Compound, Space group, System, Method, Volume [Å³ per atom], experiment
Ru-Ir-Cu-Al compound Ru2Ir2Cu3Al7, "P4mm, #99", (100)-plane biaxial strain: +1.2%, GGA-PBE, 14, -
Cd2Sc2InGaO8, "C2/m, #12", -, PET-OMat-S (machine-learned potential), 13, -
delta-TiN, -, (001)-plane biaxial strain: +2.25%, revTPSS, 10, unstrained TiN (Fm-3m): volume = 9.51 Å³/atom (diffraction)
Fe-Co-Ni compound Fe2CoNi, "Pmmm, #47", -, DFT-LDA, 10, -
CsI (cesium iodide), "Fm-3m, #225", (001)-plane biaxial strain: -1.5%, r2SCAN meta-GGA, 58, unstrained CsI (Pm-3m): volume = 47.62 Å³/atom (diffraction)
BaCaZrTiO6, "F-43m, #216", -, rigid-ion Morse (force field), 13, -
Rb3PtO2 (rubidium platinum oxide), "P4_2/mnm, #136", -, MACE-MPA-0 (machine-learned potential), 26, -
CoZnO2 (cobalt zinc oxide), "Cm, #8", -, BLYP, 13, -
YSc2GaN4, I-4m2, -, GGA-PBE, 12, -
CsCl-type ScRu, -, -, GGA-PBE, 17, volume = 16.43 Å³/atom (diffraction)
Ti-Ta compound TiTa, "Cmmm, #65", -, GGA-PBE, 18, -
In3AlN4, R3m, -0.8% biaxial strain in the (0001) plane, CHGNet 0.3.0+D3(BJ) (machine-learned potential), 14, -
TaMoS4 (tantalum molybdenum sulfide), "P-6m2, #187", (0001)-plane biaxial strain: -0.5%, PBE+D3(BJ), 18, -
Hf2TiSnS8, Cm, -1.5% biaxial strain in the (100) plane, PBE+D3(BJ), 21, -
Bi2RuTiO6 (bismuth ruthenium titanium oxide), "R3, #146", -, MACE-MPA-0 (machine-learned potential), 13, -
Ti3CN2, "Cmcm, #63", -, GFN1-xTB (tight binding), 9, -